Nb5Au [P-1, #2] / hybrid DFT (HSE06) / computed bandgap: 0.00 eV
Ga6N5P [R3, #146], neutral point defect P_Ga (site 4 of 4), 24-atom cell / DD-r2SCANH / computed width of the largest electronic gap close to EF: 1.569 eV / computed E_gap (HOMO-LUMO): 1.569 eV
La4Ti3O12 [R-3, #148], point defect K_La (6-fold site), 1 in 8 / optPBE-vdW / M_tot per cell: 2.002 μ_B / largest single-site spin moment (m_max): 0.162 μ_B
ordered Hf0.2Zr0.8C [I4/mmm, #139] / DFT (PBEsol) / heat of formation: -0.95 eV/atom
CoCu2Al4 [R-3m, #166], neutral point defect Va_Co, 28-atom cell, from the pure elements / DFT (r2SCAN) (remark: doubtful) / defect formation enthalpy ΔHf: 1.52 eV
Ga5N2As2Sb(11-20) slab [R3m, #160], 3.7 Å film / WC / electron affinity (EA): 3.56 eV
Be2HgZnTe4 [P3m1] / DFT (PBEsol) / B0: 51 GPa
Sc3CoAg2 [Cmmm, #65] / DFT (PBEsol) (remark: without LO-TO splitting) / highest-frequency Γ mode without LO–TO splitting: 256 cm-1
SrAl2As2 [P63/mmc, #194], neutral point defect Va_Al, 40-atom cell, from the pure elements / DFT (r2SCAN) (remark: doubtful: it includes the strain energy of another functional's geometry) / defect formation enthalpy ΔHf: 3.01 eV
TiAl2 [Cmmm], V substituting for Al (site 1 of 3), 1 in 24 / hybrid DFT (HSE06) (remark: doubtful) / M_tot per cell: 1.659 μ_B
ScSe2 [P-1, #2], freestanding sheet, 2 layers / SCAN+rVV10 / electron affinity (EA): 4.64 eV
ordered Hf0.5Zr0.5Sb0.5As0.5 [P63mc, #186], neutral point defect Va_Sb, 32-atom cell, from the pure elements / r2SCAN+rVV10+SOC (remark: doubtful: it includes the strain energy of another functional's geometry) / defect formation enthalpy ΔHf: 4.02 eV
LiRuO3(0 0 1) slab [P21/m, #11], 21.3 Å film / DFT (LDA) / electron work function: 6.17 eV
Co5Al3Ga3 [Imm2, #44] / OFR2 (remark: doubtful: it includes the strain energy of another functional's geometry) / heat of formation: -0.42 eV/atom
RuOs3P2O10 [C2/m, #12] / DFT (PBEsol) / heat of formation: -1.02 eV/atom
HfTiGe [P-62m, #189] / SG4 / density of states within about 0.4 eV of the Fermi energy: 0.630 states/eV per atom
MgMoO4 [C2/c], F substituting for O (2-fold site), 1 in 24 / rVV10 / computed width of the largest electronic gap close to EF: 2.236 eV / computed E_gap (HOMO-LUMO): 0.499 eV; vs experiment: undoped MgMoO4 (C2/m): band gap 4.97 eV (single crystal, optical absorption edge)
Ni5SnAs2(0 0 1) slab [Immm, #71], 16.7 Å film / DFT (r2SCAN) / specific surface energy: 1.18 J m-2
ordered In0.25Ga0.75As0.25Sb0.75(11-20) slab [R3m, #160], 10.8 Å film / DFT (PBEsol) / VBM depth below vacuum: 4.62 eV
ordered In0.5Al2.5N2P [Cm, #8], neutral point defect Va_Al (site 5 of 5), 36-atom cell, from the pure elements / DFT (r2SCAN) / defect formation enthalpy ΔHf: 3.20 eV
1T-platinum(IV) selenide, point defect Ta_Pt, 1 in 18 / hybrid DFT (HSE06) (remark: doubtful: it includes the strain energy of another functional's geometry) / energy of substitution: -0.28 eV
ilmenite-type zinc tin trioxide [R-3, #148] / DFT (r2SCAN) / cell parameter a: 5.310 angstrom / cell parameter along the c axis: 14.07 angstrom / volumetric mass density: 6.727 g/cc / mean NN distance: 2.035 angstrom / closest atom–atom distance: 2.032 angstrom; vs experiment: a = 5.284, c = 14.091 Å (powder, X-ray diffraction)
AuAg2Sn [I-4m2, #119] / DFT (r2SCAN) / heat of formation: -0.01 eV/atom
ordered Ta0.5Nb0.5W0.5Mo0.5, slab cut parallel to the (110) plane, about 9 Å thick, with Cu for the outermost Mo / DFT (PBEsol) / mean NN distance: 2.642 angstrom / thickness t measured between outermost atomic centres: 6.621 angstrom / nearest-neighbour separation between a substitutional atom and the host film: 2.615 angstrom
Ba2Fe2OSe2F2(1 0 0) slab [I4/mmm, #139], 6.2 Å film / DFT (r2SCAN) / electron work function: 2.92 eV
LaIrGe(0 0 1) slab [P213, #198], 12.9 Å film / HSEsol+SOC / density of states within about 0.2 eV of the Fermi energy: 0.412 states/eV per atom
Mg3Zn8Sn [P3m1, #156], neutral point defect Mg_Zn (site 2 of 4), 36-atom cell, from the pure elements / r2SCAN+D3(BJ)-ATM / defect formation enthalpy ΔHf: 0.11 eV
Hf3S4SeTe [Cm] / HSE06+D3 / mean layer spacing: 6.339 angstrom
Ca3PbCu4As4F4 [I4mm, #107] / MS-PBEl / density of states within about 0.4 eV of the Fermi energy: 0.374 states/eV per atom
VWMoRu [F-43m, #216], neutral point defect Mo_W, 32-atom cell / DFT (PBEsol) / density of states within about 0.4 eV of the Fermi energy: 1.010 states/eV per atom
IrRhZnAl [F-43m] / optB88-vdW / elastic stiffness c44: 107.4 GPa / Poisson's ratio (Voigt–Reuss–Hill average): 0.291 / polycrystalline longitudinal sound velocity: 5.310 km s⁻¹ / transverse sound velocity vt of the polycrystalline aggregate: 2.885 km s⁻¹ / Debye temperature derived from elastic moduli: 399.3 K
KAuSe(1 0 0) slab [Cmcm, #63], 9.7 Å film / PET-OMAD-S (machine-learned potential) / specific surface energy: 0.16 J m-2